First-principles data

Calculations on SrEuAu2P2 in Imm2 (same cell size and shape as SrCaAu2P2) with SOGGA yield a near-Fermi-level density of states (DOS, window half-width ≈ 0.4 eV) of 1.326 states/eV per atom, a spin polarisation in the vicinity of the Fermi level of 87.59 % and a highest spin moment of any atom of 6.542 μB.

With LDA, we obtain for CuAlSeS in Cm a near-Fermi-level density of states (DOS, window half-width ≈ 0.4 eV) of 0.151 states/eV per atom and a mixing energy relative to CuAlSe2 and CuAlS2 in the P3m1 structure of 13.21 meV/atom.

Calculations on W5MoN6 in P3m1 with rMS-RPBEl yield a near-Fermi-level density of states (DOS, window half-width ≈ 0.4 eV) of 0.664 states/eV per atom.

Calculations on AgGe2P3 in Cm with LDA yield a near-Fermi-level density of states (DOS, window half-width ≈ 0.4 eV) of 0.150 states/eV per atom.

Calculations on VMo2TaS8 in Pmm2 with LDA yield a near-Fermi-level density of states (DOS, window half-width ≈ 0.4 eV) of 0.532 states/eV per atom.

Calculations on FePd in Fddd with LDA yield a near-Fermi-level density of states (DOS, window half-width ≈ 0.4 eV) of 1.104 states/eV per atom, a spin polarisation in the vicinity of the Fermi level of -69.41 % and a highest spin moment of any atom of 2.835 μB. In experiments on FePd (P4/mmm), the ordered moment is 3.01 μB (powder, for Fe, neutron diffraction at room temperature).

Calculations on Pt6SnPb5 in R32 with r2SCAN yield a near-Fermi-level density of states (DOS, window half-width ≈ 0.4 eV) of 0.424 states/eV per atom.

With AM05, we obtain for Co2PdNi3As3 in Amm2 a near-Fermi-level density of states (DOS, window half-width ≈ 0.4 eV) of 0.476 states/eV per atom.

Calculations on D019 WIr3 in P63/mmc with LDA yield a near-Fermi-level density of states (DOS, window half-width ≈ 0.4 eV) of 0.565 states/eV per atom.

With mBEEF, we obtain for Ba6SrCa2Zn3 in Cmm2 ((001) plane strained biaxially by +3%, remaining dimensions unchanged) a near-Fermi-level density of states (DOS, window half-width ≈ 0.4 eV) of 1.173 states/eV per atom.

With PBEsol+SOC, we obtain for B2 CoAl in Pm-3m a near-Fermi-level density of states (DOS, window half-width ≈ 0.4 eV) of 0.502 states/eV per atom.

Calculations on PtCuNi2 in P4/mmm with r2SCAN yield a near-Fermi-level density of states (DOS, window half-width ≈ 0.4 eV) of 1.019 states/eV per atom, a spin polarisation in the vicinity of the Fermi level of -53.35 %, a highest Γ-point phonon frequency of the simulation cell of 273.1 cm⁻¹, a highest spin moment of any atom of 0.739 μB and a mixing energy relative to PtNi3 and PtCu3 in the Pm-3m structure of 44.65 meV/atom.